At the r2SCAN level, monoclinic Na3Ag(PO4)2 (C2/m) shows a cell volume per atom of 12 Å^3/atom. According to PBEsol, monoclinic ruthenium rhenium oxide (RuReO4) (P2_1) has a cell volume per atom of 11 Å^3/atom. At the HSE06 level, ramsdellite TiO2 (Pnma) shows a cell volume per atom of 11 Å^3/atom. In the lab, TiO2 (Pnma) shows a volume of 11.43 Å³/atom (diffraction). According to r2SCAN, Y3Co2N3 (I4/mmm) has a cell volume per atom of 14 Å^3/atom. At the r2SCAN level, monoclinic intermetallic Li3BaCd (Cm) shows a cell volume per atom of 29 Å^3/atom. At the r2SCAN level, hexagonal lithium calcium germanide (Li2CaGe) (P6_3/mmc) shows a cell volume per atom of 21 Å^3/atom. At the r2SCAN level, cubic intermetallic Gd3Au3Bi4 (I-43d) shows a cell volume per atom of 26 Å^3/atom. According to r2SCAN, LuNiSn (Pnma) has a cell volume per atom of 19 Å^3/atom.